Within hybrid DFT (HSE06), a neutral As vacancy (site 3 of 4) in In5Al2As7 (space group I-4m2) (28-atom cell) (remark: doubtful) is found to have a total magnetization of the cell of 0.250 μB and a max. atomic spin moment ms of 0.040 μB.
NbMo2 (space group P-3m1, trigonal) was studied in DFT (r2SCAN), where its average volume per atom equals 16.4 A^3/atom.
Within r2SCAN+rVV10, the FeTi2Si2 (100) surface (space group P4/mbm, tetragonal) (9.0 Å slab) (remark: doubtful) is found to have a magnetic moment of 0.28 μB/atom.
Within r2SCAN+D3(BJ)-ATM, Ga_{Ti} in titanium trisulphide (TiS3) (space group P21/m, monoclinic) (1 of 8 replaced) is found to have a computed largest eigenvalue gap in the neighborhood of the Fermi level of 0.277 eV and a computed energy gap between occupied and unoccupied states of 0.095 eV. In experiments on TiS3 (P21/m), the optical gap is 1.07 eV (at an unstated temperature, from the photocurrent's spectrum, on interconnected ribbons).